{"compound": "rhombohedral bismuth", "system": "(10-11) facet, slab thickness = 7.5 Å", "method": "DFT (PBE)", "mean nearest-neighbor separation [Å]": 3.127, "distance between the top and bottom atomic planes of the slab [Å]": 5.530, "closest atom–atom distance [Å]": 3.127}
{"compound": "cubic perovskite cesium calcium fluoride", "space_group": "#221", "system": "neutral Ca_Cs, 35-atom host supercell", "method": "DFT (PBE)", "remark": "doubtful: the result may have an error that comes from the set-up or the analysis", "highest spin moment of any atom [μ_B]": 0.053}
{"compound": "theta-tantalum mononitride", "system": "neutral H_i, 36-atom host supercell", "method": "DFT (PBEsol)", "DOS near EF (about ±0.4 eV) [states/eV per atom]": 0.068}
{"compound": "HfZrSe3Te", "space_group": "#6", "system": "two-dimensional (2D) nanosheet, thickness 1 layer", "method": "DFT (PBE)", "remark": "doubtful", "DOS near EF (about ±0.2 eV) [states/eV per atom]": 0.128}
{"compound": "L1₁-ordered PtCu", "system": "neutral v_Pt, 32-atom host supercell", "method": "DFT (PBE)", "DOS near EF (about ±0.4 eV) [states/eV per atom]": 0.561}
{"compound": "t-zirconium oxide", "system": "(100) facet, slab thickness = 9.0 Å", "method": "DFT (PBE)", "calculated minimum direct energy gap [eV]": 3.136, "experiment": "ZrO2 (tetragonal, P42/nmc): smallest direct gap = 5.87 eV (film, nanostructure, 5 nm layers in Al2O3 nanolaminate, Al2O3 absorption subtracted, optical transmission and reflection)"}
{"compound": "SnSi4CGe4", "space_group": "#8", "system": "neutral v_Si (site 3 of 4), 30-atom simulation cell, with respect to the elemental phases", "method": "DFT-LDA", "remark": "doubtful: it includes the strain energy of another functional's geometry", "defect formation enthalpy ΔHf [eV]": 1.1}
{"compound": "HfSnTeS3", "space_group": "#6", "method": "PBE+D3(BJ)", "DOS near EF (about ±0.4 eV) [states/eV per atom]": 0.206, "excess enthalpy over a mechanical mixture of P2/m HfSnS4 and P2/m HfSnTe4 [meV atom⁻¹]": -5.031}
{"compound": "Cs2MgCdBr6", "space_group": "P-3m1", "system": "(10-10) surface, 6.6 Å film", "method": "r2SCAN meta-GGA", "γ_surf [J/m^2]": 0.1}
{"compound": "TaWN2", "space_group": "#44", "method": "DFT (PBEsol)", "DOS near EF (about ±0.2 eV) [states/eV per atom]": 0.339, "⟨vF⟩ [10⁵ m/s]": 5.607}
{"compound": "CaLa5", "space_group": "#12", "system": "(010) facet, slab thickness = 3.8 Å", "method": "DFT (PBE)", "γ_surf [J/m^2]": 0.8}
{"compound": "PtAs2", "system": "(001) film, about 11 Å thick, with Bi for the outermost As", "method": "DFT (PBEsol)", "calculated band-gap energy [eV]": 0.0}
{"compound": "titanium(IV) sulfide", "space_group": "#164", "system": "two-dimensional (2D) nanosheet, N = 3 layers", "method": "optB88-vdW", "vacuum work function [eV]": 5.9}
{"compound": "Cu2InAlO4", "space_group": "#2", "system": "Pb_Al, site fraction 1/4", "method": "DFT (PBE)", "net magnetic moment of the simulation cell (spin only) [μ_B]": 0.997, "highest spin moment of any atom [μ_B]": 0.071}
{"compound": "ordered Mg0.5Zn0.5O", "space_group": "#156", "method": "r²SCANh", "calculated maximum bandgap in the neighbourhood of the Fermi energy [eV]": 3.110, "calculated gap between the highest occupied and lowest unoccupied levels [eV]": 3.110, "experiment": "Mg0.5Zn0.5O (alloy): band gap = 4.5 eV (film)"}
{"compound": "ThCr2Si2-type BaPd2As2", "method": "r2SCAN meta-GGA", "DOS near EF (about ±0.2 eV) [states/eV per atom]": 0.447}
{"compound": "In4AlSb5", "space_group": "Cm", "method": "SevenNet-l3i5 (machine-learned potential)", "formation energy [eV/atom]": -0.1}
{"compound": "Li2CdGeSe4", "space_group": "#121", "method": "r2SCAN meta-GGA", "a [Å]": 5.810, "c [Å]": 11.63}
{"compound": "Cu3Au-type NbIr3", "system": "(111) facet, slab thickness = 9.1 Å", "method": "PW91", "DOS near EF (about ±0.2 eV) [states/eV per atom]": 0.815}
{"compound": "SnGe2", "space_group": "#156", "system": "neutral F_i, 24-atom supercell, Ge-rich conditions", "method": "DFT (PBEsol)", "defect formation enthalpy ΔHf [eV]": -2.2}
{"compound": "ZrNCl", "space_group": "R-3m", "system": "sheet, 3 layers", "method": "HSEsol", "calculated band-gap energy [eV]": 2.8, "experiment": "bulk ZrNCl (R-3m): band gap = 3.0 eV"}
{"compound": "In2GaAlO6", "space_group": "#146", "system": "neutral Ga_In (site 1 of 2), 40-atom simulation cell, with respect to the elemental phases", "method": "DFT (PBEsol)", "defect formation enthalpy ΔHf [eV]": -0.5}
{"compound": "ordered In0.2Ga0.8N", "space_group": "#82", "system": "Se_N (next to 4 Ga), site fraction 1/15", "method": "r2SCAN meta-GGA", "ΔE_sub [eV]": 2.4}
{"compound": "Ta3Ge4Si2", "space_group": "#5", "system": "(001) facet, slab thickness = 6.7 Å", "method": "PET-OMat-S (machine-learned potential)", "γ_surf [J/m^2]": 1.8}